Computed values

With MACE-MPA-0 (machine-learned potential), we obtain for MgZnSSe (space group P3m1) (biaxial ε_∥ = -1%, (0001) plane) an average volume per atom of 23.3 Å³ per atom.
With PET-OMat-S (machine-learned potential), we obtain for the Li-Na-Bi compound Li2NaBi (space group Fm-3m) an average volume per atom of 21.6 Å³ per atom.
When HfGeO4 (I41/a) is measured, the volume is 10.34 Å³/atom (diffraction). Calculations on HfGeO4 (space group C2/m) with r2SCAN yield an average volume per atom of 12.8 Å³ per atom.
In experiments on CdSe (P63mc), the volume is 28.05 Å³/atom (diffraction). Calculations on CdSe (space group Fm-3m) with MACE-MPA-0 (machine-learned potential) yield an average volume per atom of 23.7 Å³ per atom.
Calculations on Zn2SnSiO6 (space group R3) (biaxial ε_∥ = -1.2%, (0001) plane) with rigid-ion Morse (force field) yield an average volume per atom of 10.0 Å³ per atom.
Calculations on europium samarium platinum antimonide (Eu2SmPt7Sb4) (space group C2/m) with PBE+U yield an average volume per atom of 21.9 Å³ per atom.
In the lab, TaN (P6/mmm) shows a volume of 11.28 Å³/atom (diffraction). Calculations on delta-TaN (space group Fm-3m) with PBE yield an average volume per atom of 10.8 Å³ per atom.
Experiment gives NiGe (Pnma) a volume of 13.40 Å³/atom (diffraction). With PBEsol, we obtain for orthorhombic NiGe (space group Pnma) an average volume per atom of 13.1 Å³ per atom.
In experiments on Pd (Fm-3m), the volume is 14.75 Å³/atom (diffraction). Calculations on Pd with PET-OMat-S (machine-learned potential) yield an average volume per atom of 15.3 Å³ per atom.
With r2SCAN, we obtain for sodium tin phosphide (NaSnP) (space group P63mc) an average volume per atom of 25.5 Å³ per atom.
With r2SCAN, we obtain for Zr2AlC MAX phase (pressure: 3 GPa) an average volume per atom of 17.0 Å³ per atom.
With PBEsol, we obtain for Cs3Rb2Br2I3 (space group I4/mmm) (+2.4% uniaxial strain along [001]) an average volume per atom of 50.5 Å³ per atom.
Experimentally, SrZrO3 (Pnma) has a volume of 13.79 Å³/atom (diffraction). With BLYP, we obtain for cubic SrZrO3 an average volume per atom of 14.9 Å³ per atom.
Calculations on the Dy-Co-In compound Dy3Co6In2 (space group Im-3m) with PBE yield an average volume per atom of 17.4 Å³ per atom.
Calculations on Pd6Ge2Si (space group P-6) with PET-OMat-S (machine-learned potential) yield an average volume per atom of 15.1 Å³ per atom.
In the lab, unstrained InP (F-43m) shows a volume of 25.27 Å³/atom (diffraction). With Vashishta (force field), we obtain for wurtzite InP (space group P63mc) (-0.8% uniaxial strain along [1-100]) an average volume per atom of 25.7 Å³ per atom.